Simulation summary

MACE-MPA-0 (machine-learned potential) run on monoclinic BaCO₃ (barium carbonate) in C2/m, #12, (100) surface, thickness t = 10.1 Å finished: surface energy = 0.41 J/m2
DFT (LDA) run on (100) tetragonal KNa₂AsO₄ surface in I-42m, #121, thickness t = 11.5 Å finished: electron affinity = 3.09 eV
DFT (LDA) run on (100) orthorhombic ordered Ga₀.₆Al₀.₄As₀.₂Sb₀.₈ surface in Imm2, #44, thickness t = 4.3 Å finished: ionization potential = 5.02 eV
PBE0@PBE run on monoclinic ordered Si₂.₅Ge₀.₅N₄ in Cc, #9, carbon on the nitrogen site (CN) (site 5 of 8), 1 of 16 replaced finished: theoretical widest gap near the Fermi level = 2.871 eV, theoretical gap between filled and empty levels = 2.848 eV, net spin moment of the cell = 1 μB, largest spin moment on one atom = 0.238 μB
DFT (LDA) run on monoclinic ordered As₂SSeBr₁.₅Cl₀.₅ in Pm, #6 finished: electron effective mass = 0.32 m_e
HSEsol run on (100) rutile titanium(IV) oxide surface, thickness t = 6.9 Å finished: theoretical band gap = 3.71 eV [lab value: bulk TiO2 (rutile, P42/mnm): band gap = 3.03 eV (direct forbidden)]
DFT (r2SCAN) run on FeSb₂ (iron diantimonide), film with its surfaces parallel to the (001) planes, roughly 8 Å in thickness, outermost Fe sites occupied by Ni finished: magnetic moment = 0.34 μB/atom
MACE-MPA-0 (machine-learned potential) run on trigonal ordered In₀.₅Al₀.₅N in P3m1, #156 finished: volume = 13.2 Å³/atom
DFT (PBEsol) run on blue gold (AuIn₂), (111) surface, thickness t = 15.1 Å finished: density of states within about 0.2 eV of the Fermi level = 0.403 states/eV per atom
rVV10 run on MoO3-II in P21/m, sheet, 1 layer finished: ionization potential = 8.55 eV [lab value: MoO3 (Pnma): ionisation energy = 9.5 eV]
DFT (PBE) run on (010) monoclinic ordered Sn₀.₅Ge₀.₅S₀.₅Te₀.₅ surface in Cm, #8, thickness t = 6.3 Å finished: surface energy = 0.29 J/m2
DFT (PBEsol) run on Na2MgCl4 in Pbam, (100) surface, 10.3 Å film finished: surface energy = 0.35 J/m2
DFT (PBE) run on (100) alpha-cristobalite silicon(IV) oxide surface, thickness t = 7.5 Å finished: electron affinity = 1.99 eV [lab value: SiO2 (amorphous): electron affinity = 0.9 eV (300 K, approximate)]
vdW-DF-cx run on HgIn₂, film with its surfaces parallel to the (100) planes, roughly 9 Å in thickness, outermost Hg sites occupied by Au finished: theoretical band gap = 0.00 eV
HSE06@PBE run on vacancy-ordered double perovskite cesium hexabromostannate(IV), (111) surface, thickness t = 12.5 Å finished: electron affinity = 4.38 eV
DFT (PBEsol) run on (10-10) trigonal Sr₂MgH₆ surface in P-3m1, #164, thickness t = 9.4 Å finished: electron affinity = 1.24 eV
SCC-DFTB (tight binding) run on (11-20) hexagonal close-packed metallic silver surface, thickness t = 7.2 Å finished: surface energy = 1.26 J/m2 [lab value: Ag (Fm-3m): mean surface energy = 1.14 J/m² (crystal-vapour)]
DFT (LDA) run on (11-20) CuPt-ordered Ga₀.₅Al₀.₅As surface in R3m, #160, thickness t = 4.0 Å finished: ionization potential = 5.55 eV
DFT (PBE) run on (010) orthorhombic ordered Hf₀.₅ZrTi₀.₅N surface in Amm2, #38, thickness t = 11.5 Å finished: mean distance to the nearest neighbour = 2.174 Å, distance between the film's outermost nuclei = 10.52 Å, shortest distance between two atoms = 2.100 Å
HSEsol run on monoclinic BiSbTe₃ in P2₁/m, #11 finished: theoretical band gap = 0.30 eV
hybrid DFT (HSE06) run on ordered Hf₀.₅Zr₀.₅Te₀.₇₅S₀.₅Se₀.₇₅, isolated sheet (remark: doubtful: the step to a band edge, which was taken from another method's bands, may not hold here) finished: work function = 5.05 eV
DFT (LDA) run on AgBiOTe in P4/nmm (remark: doubtful: the gap is so narrow that the bands may be crossed or inverted) finished: theoretical smallest direct gap = 0.382 eV
PBE+D4 run on trigonal ordered GaSe₀.₂₅S₀.₇₅ in P3m1, #156, iodine on the selenium site (ISe), 1 of 4 replaced (remark: doubtful: it includes the strain energy of another functional's geometry) finished: substitution energy = 1.39 eV
DFT (r2SCAN) run on cubic Li₃SbTe₄ in P-43m, #215 finished: theoretical widest gap near the Fermi level = 1.245 eV, theoretical gap between filled and empty levels = 1.012 eV
DFT (r2SCAN) run on cubic ordered Zr₀.₇₅Ti₀.₂₅C in Pm-3m, #221, boron on the carbon site (BC) (next to 6 Zr), 1 of 16 replaced finished: density of states within about 0.4 eV of the Fermi level = 0.166 states/eV per atom
DFT (PBE) run on tetragonal Zr₂Ga in I4/mcm, #140 (remark: doubtful: it includes the strain energy of another functional's geometry) finished: formation energy = -0.45 eV/atom [lab value: formation enthalpy = -160 kJ/mol (give or take 0.022, by direct synthesis calorimetry)]
DFT (PBEsol) run on rhombohedral ordered In₀.₅Ga₀.₅P₀.₅Sb₀.₅ in R3m, #160 finished: volume = 27.1 Å³/atom
DFT (LDA) run on rhombohedral GeSb₂Te₄ (GST-124) in R3m, #160, bismuth on the antimony site (BiSb) (site 2 of 2), 1 of 8 replaced finished: theoretical widest gap near the Fermi level = 0.266 eV, theoretical gap between filled and empty levels = 0.266 eV
PBE+D3(BJ) run on GaS in R3m, sheet, 3 layers finished: electron affinity = 3.92 eV
RPBE run on (110) orthorhombic ordered Sn₀.₅Si₀.₅O₂ surface in C222₁, #20, thickness t = 10.2 Å finished: theoretical smallest direct gap = 2.918 eV
DFT (PBEsol) run on HgSbSeS₂, isolated sheet finished: hole mass (harmonic mean over directions) = 0.472 m_e, energy of mixing from HgSbS3 and HgSbSe3 as such sheets = 5.998 meV/atom
PET-OMAD-S (machine-learned potential) run on tetragonal ordered InAs₀.₄Sb₀.₆ in I-4m2, #119 finished: lowest optical phonon at the zone centre (negative if imaginary) = 35.78 cm⁻¹